First-principles data

Compound, Space group, System, observed, Theory, Remark, Mean atomic volume [Å3/atom]
InGa2N3, I-4m2, -, -, r²SCAN+D3(BJ), -, 13
vaesite (NiS2), -, -, volume = 15.33 Å³/atom (diffraction), DFT (PBEsol), -, 14
CaI2, Pnnm, -, -, PET-OMAD-S (machine-learned potential), -, 40
Sr2AgO4, I4/mmm, +0.5% uniaxial strain along [100], -, DFT (PBE), -, 15
Ga5P4As, I-4m2, -, -, GFN1-xTB (tight binding), -, 23
NaBiTi2O6, C2/m, -, -, DFT (PBE), -, 16
CeRhIn5, P4/mmm, -1.2% biaxial strain in the (001) plane, -, MACE-MPA-0 (machine-learned potential), -, 24
YCoGa5, P4/mmm, -, -, MACE-MPA-0 (machine-learned potential), -, 17
Co2NiSi6, Immm, -, -, GFN1-xTB (tight binding), -, 14
Nb2CN, Pm, -, -, CHGNet 0.3.0 (machine-learned potential), -, 11
VTaSe4, P-6m2, (10-10)-layered antiferromagnetic order, -, PBE+D3(BJ), -, 20
OsNi2Si, Fm-3m, -, -, DFT (PBEsol), -, 12
HfTi3Si4, Pmmm, -0.5% equibiaxial strain in (001), -, PET-MAD-S 1.6 (machine-learned potential), -, 15
Zr2Nb4C3, P-3m1, -, -, DFT (r2SCAN), -, 15
gahnite (ZnAl2O4), -, -2.4% uniaxial strain parallel to [001], unstrained ZnAl2O4 (Fd-3m): volume = 9.46 Å³/atom (diffraction), DFT (PBE), -, 10
Sb2RuFeO6, Pmm2, -, -, DFT (PBEsol), doubtful, 13
TiCoNi2Al2, Amm2, at 12 GPa, -, DFT (r2SCAN), -, 12
Pb4C3Ge, Pmm2, -, -, rev-vdW-DF2, -, 22
Li3Co2NiO6, C2/m, +1.6% equibiaxial strain in (001), -, PET-OMat-S (machine-learned potential), -, 9
PdAg3, I4/mmm, -, -, EAM (force field), -, 16
TaN, P63/mmc, -, volume = 9.89 Å³/atom (diffraction), DFT (LDA), -, 10
orthorhombic-I HfO2, -, +1.6% equibiaxial strain in (100), unstrained HfO2 (Pbca): volume = 11.04 Å³/atom (diffraction), SevenNet-0 (machine-learned potential), -, 12
AgLiTa2S6, Cmmm, pressure: 4.5 GPa, -, rev-vdW-DF2, -, 19
GaAlN2, P3m1, +1% uniaxial strain parallel to [1-100], -, DFT (PBEsol), -, 11
Ti5Pt3Si8, Pm, -, -, rev-vdW-DF2, -, 15
NaSn2As2, R-3m, +2.4% uniaxial strain parallel to [1-100], unstrained NaSn2As2 (R-3m): volume = 25.55 Å³/atom (diffraction), DFT (LDA), -, 25
Al3InN4, Amm2, "chemically ordered, Ima2", -, DFT (r2SCAN), -, 12
smithsonite (ZnCO3), -, -, volume = 9.39 Å³/atom (diffraction), DFT (r2SCAN), -, 9
In4Se3S, Cm, -, -, rev-vdW-DF2, -, 29
Heusler Ru2TiSn, Fm-3m, -, -, DFT (PBEsol), -, 15
HfSi5C4Ge2, P3m1, -, -, SevenNet-0 (machine-learned potential), -, 14
Y3AlN4, P-43m, -, -, DFT (PBEsol), -, 16